orthorhombic OsB2 (Pmmn)
functional: PET-OMAD-S (machine-learned potential)
V/N: 9.0 A^3/atom
experiment: volume = 9.18 Å³/atom (diffraction)

NiCo$_{2}$Ir (Pmmm)
functional: PW91
remark: not the ground state
V/N: 12.0 A^3/atom

SrPbHfTiO6 (I-4)
functional: GGA-PBE
V/N: 13.2 A^3/atom

Zn$_{2}$Cd$_{4}$SSe$_{5}$ (P1)
functional: r²SCAN
V/N: 26.2 A^3/atom

Al$_{2}$Ga$_{2}$In$_{2}$Sb$_{5}$As (Pm)
functional: GGA-PBEsol
V/N: 29.7 A^3/atom

bismuth oxyselenide (I4/mmm)
functional: GGA-PBEsol
V/N: 18.2 A^3/atom
experiment: volume = 18.49 Å³/atom (diffraction)

ordered W$_{0.5}$Mo$_{0.5}$Se$_{2}$ (Pmma)
functional: r2SCAN+D3(BJ)
V/N: 20.5 A^3/atom

3R-tantalum(IV) sulfide (R3m)
functional: PBE+D3(BJ)
V/N: 18.7 A^3/atom
experiment: TaS2 (Fmm2): volume = 35.06 Å³/atom (diffraction)